crystal & space group & system & method & remark & result & experiment \\
\hline
rhombohedral ZnFe3Mn4C2 & R-3m, #166 & - & r²SCAN & - & volumetric mass density 6.62 g/cm^3; E_hull (compound itself excluded from the hull) 117 meV atom⁻¹; cohesive energy of the solid 4.31 eV/atom; DOS(EF) 0.45 per eV per atom & - \\
VReBr6 & P-62m & - & r²SCAN+U+rVV10 & - & largest atomic magnetic moment 2.16 μB; magnetic polarization J 0.00 T; min(E_non-FM) − EFM -75 meV per magnetic atom & - \\
AgFeCl6 & R3 & - & r²SCAN+U+rVV10 & - & volumetric mass density 3.28 g/cm^3; E_hull (compound itself excluded from the hull) 39 meV atom⁻¹ & - \\
NaInS2 & R-3m & - & HSE06 & - & computed minimum direct energy gap 3.04 eV & - \\
orthorhombic Ni10LaCa & Immm, #71 & - & r²SCAN & - & volumetric mass density 7.75 g/cm^3; E_hull (compound itself excluded from the hull) -1 meV atom⁻¹; cohesive energy of the solid 4.54 eV/atom; DOS(EF) 0.73 per eV per atom & - \\
rhombohedral YLuO3 & R-3, #148 & - & r²SCAN+U & - & volumetric mass density 7.36 g/cm^3; E_hull (compound itself excluded from the hull) 48 meV atom⁻¹ & - \\
monoclinic Cs2FeSO4F2 & P21, #4 & - & r²SCAN+U & - & atomic volume 20 A^3/atom & - \\
rhombohedral PaRbSe3 & R-3m, #166 & - & PBEsol & - & net magnetic moment μ 0.0 Bohr magnetons per atom & - \\
alpha-PbF2 & Pnma, #62 & - & r²SCAN & - & computed minimum direct energy gap 5.01 eV & PbF2 (cubic, Fm-3m): band gap 5.0 eV \\
orthorhombic Nb2CeO6 & Cmmm, #65 & - & r²SCAN+U & - & volumetric mass density 5.67 g/cm^3; E_hull (compound itself excluded from the hull) 35 meV atom⁻¹; DOS(EF) 0.15 per eV per atom & - \\
tetragonal BiPbO2F & P4/nmm, #129 & - & HSE06 & - & computed minimum direct energy gap 3.35 eV & - \\
rhombohedral FeSrO3 & R-3m, #166 & - & r²SCAN & - & net magnetic moment μ 0.6 Bohr magnetons per atom & FeSrO3 (Pm-3m): saturation moment per atom 0.7 μB (in a saturating field, 4 K, pulsed-field magnetization along [111]) \\
orthorhombic KN3H2 & Cmme, #67 & start: HSE06 & GW (G₀W₀@HSE06) & - & computed electronic band gap 5.8 eV & - \\
hexagonal CdCsBr3 & P63/mmc, #194 & - & HSE06 & - & computed minimum direct energy gap 4.14 eV & optical gap 4.1 eV (experimental value quoted from earlier work) \\
Li2BaSiSe4 & I-42m & - & r²SCAN+rVV10 & - & volumetric mass density 4.14 g/cm^3; E_hull (compound itself excluded from the hull) -32 meV atom⁻¹; cohesive energy of the solid 4.06 eV/atom & density 4.16 g/cm³ (tetragonal, calculated from X-ray cell) \\
TaW4Sb4 & I4/m & - & r²SCAN & - & computed electronic band gap 0.0 eV & - \\
monoclinic CrCaSiO5 & C2/c, #15 & - & r²SCAN & - & atomic volume 11 A^3/atom & - \\
trigonal AgSbP2Se6 & P-31c, #163 & - & r²SCAN+rVV10 & - & volumetric mass density 5.00 g/cm^3; E_hull (compound itself excluded from the hull) -11 meV atom⁻¹; cohesive energy of the solid 3.11 eV/atom & - \\
NaAl(SO4)2 & C2/m & - & HSE06 & - & atomic volume 12 A^3/atom & - \\
CdSb2O6 & P-31m & - & HSE06 & - & computed minimum direct energy gap 3.84 eV & - \\
tetragonal Ti2SrBaN4 & P4mm, #99 & - & r²SCAN & - & volumetric mass density 5.12 g/cm^3; E_hull (compound itself excluded from the hull) 14 meV atom⁻¹; cohesive energy of the solid 5.60 eV/atom & - \\
tetragonal AlAgMg2Ge2 & P-4m2, #115 & - & PBE & - & volumetric mass density 4.69 g/cm^3; E_hull (compound itself excluded from the hull) 73 meV atom⁻¹; cohesive energy of the solid 2.83 eV/atom; DOS(EF) 0.30 per eV per atom & - \\
orthorhombic CaNaP & Pnma, #62 & - & r²SCAN & - & atomic volume 23 A^3/atom & - \\
cubic Co8FeMn3Si4 & Pm-3m, #221 & - & r²SCAN & - & enthalpy of formation -0.5 eV/atom & - \\
rhombohedral Ta4Pb3O13 & R3m, #160 & - & PBE & - & enthalpy of formation -2.4 eV/atom & - \\
cubic W2Sc & Fd-3m, #227 & - & PBE & - & atomic volume 19 A^3/atom & - \\
tetragonal CrB & I41/amd & - & r²SCAN & - & B0 273 GPa & CrB (Cmcm): bulk modulus 269 GPa (powder, X-ray diffraction under hydrostatic compression) \\
RbSn & P42/nnm & - & r²SCAN & - & enthalpy of formation -0.2 eV/atom & - \\
trigonal RbCrS2O8 & P-3, #147 & - & r²SCAN+U & the magnetic order is undecided & net magnetic moment μ 0.2 Bohr magnetons per atom & saturation moment per atom 0.25 μB (powder, 1.8 K, magnetisation against field) \\
cubic TaScYb2O6 & Fm-3m, #225 & - & r²SCAN & - & net magnetic moment μ 0.0 Bohr magnetons per atom & - \\
Ca4Ga3 & P4/mmm & - & r²SCAN & - & volumetric mass density 3.14 g/cm^3; E_hull (compound itself excluded from the hull) 91 meV atom⁻¹; cohesive energy of the solid 2.79 eV/atom; DOS(EF) 0.68 per eV per atom & - \\
Na2CdGe & P63/mmc & - & r²SCAN & - & B0 30 GPa & - \\